Calculated properties

HSEsol gives CuSe<sub>3</sub>Br (space group Pmna) a computed minimum direct band gap of 2.14 eV.
MS2 gives chalcopyrite silver aluminum sulfide a computed minimum direct band gap of 2.40 eV. As measured, AgAlS2 (I-42d) has a band gap of 3.13 eV (chalcopyrite).
r²SCANh gives Sr-122 (space group I4/mmm) a computed minimum direct band gap of 0.60 eV.
rVV10 predicts that YIG garnet has a computed minimum direct band gap of 0.65 eV. Experimentally, it has a band gap of 2.8 eV.
r²SCAN0 predicts that magnesium aluminate spinel (space group Fd-3m) has a computed minimum direct band gap of 8.65 eV.
HSE06 with spin-orbit coupling gives lithium thiogermanate (space group Pnma) (using the r²SCAN-relaxed structure) a computed minimum direct band gap of 3.71 eV. Experiment gives it a band gap of 4.13 eV (orthorhombic).
QSGW with the vertex predicts that ZrSeS (space group P3m1) (geometry from r2SCAN plus rVV10 nonlocal correlation) has a computed minimum direct band gap of 2.25 eV.
HISS gives NaSb (space group P21/c) (on the r2SCAN+rVV10 structure) a computed minimum direct band gap of 1.29 eV. In experiments on it, the band gap is 0.8 eV (monoclinic, approximate).
B3LYP predicts that monoclinic gallium oxide has a computed minimum direct band gap of 4.24 eV. Measurements on it find a smallest direct gap of 4.9 eV (β, ARPES).
revTPSS predicts that tetragonal CsAuI3 perovskite (space group I4/mmm) has a computed minimum direct band gap of 0.64 eV. In the lab, it shows an optical gap of 1.31 eV (distorted perovskite, optical reflectivity).
r²SCAN+D3 predicts that hexagonal lithium iodate has a computed minimum direct band gap of 4.31 eV.
PBE+D3 predicts that CdI2-type manganese(II) iodide (remark: D3 may have made this false) has a computed minimum direct band gap of 1.51 eV. Measurements on MnI2 (P-3m1) find a band gap of 4.4 eV (film, 1 layer, scanning tunnelling microscopy and spectroscopy).
DFT (PBE) gives La<sub>10</sub>OSe<sub>14</sub> (space group I4<sub>1</sub>/acd) a computed minimum direct band gap of 1.58 eV.
LC-ωPBE gives NbI5 (space group P-1) (on the r2SCAN+rVV10 structure) a computed minimum direct band gap of 5.72 eV.
PBE0 predicts that corundum-type Mg<sub>4</sub>Ta<sub>2</sub>O<sub>9</sub> (space group P-3c1) (using the r²SCAN-relaxed structure) has a computed minimum direct band gap of 6.74 eV.
DFT (r2SCAN) gives rock-salt rubidium hydride (space group Fm-3m) a computed minimum direct band gap of 3.33 eV. Experiment gives it an optical gap of 4.91 eV (at an unstated temperature, by optical transmission).
HSEsol gives TlTaS3 (space group Pnma) a computed minimum direct band gap of 0.91 eV. As measured, TlTaS3 (Pnma) has an optical gap of 0.78 eV (at an unstated temperature).
revPBE gives vacancy-ordered double perovskite cesium hexabromostannate (space group Fm-3m) a computed minimum direct band gap of 1.70 eV.
hybrid DFT (HSE06) gives orthorhombic cesium sulfate a computed minimum direct band gap of 6.84 eV.
r²SCANh predicts that CeRu4P12 (space group Im-3) (on the r2SCAN structure) has a computed minimum direct band gap of 0.59 eV. In experiments on CeRu4P12 (Im-3), the band gap is 0.09 eV (filled skutterudite, resistivity).
G0W0@HSE06 gives Ba2ZnWO6 (space group Fm-3m) (on the r2SCAN structure) a computed minimum direct band gap of 5.17 eV.
G0W0@r²SCAN, plus r²SCAN's shift by spin-orbit coupling predicts that AsSeI (space group P2<sub>1</sub>/c) (geometry from r2SCAN plus rVV10 nonlocal correlation) has a computed minimum direct band gap of 2.24 eV.
BLYP predicts that BaAl<sub>4</sub>Se<sub>7</sub> (space group Pc) has a computed minimum direct band gap of 2.15 eV.
DFT (r2SCAN) predicts that H-form phosphorus pentoxide has a computed minimum direct band gap of 6.76 eV.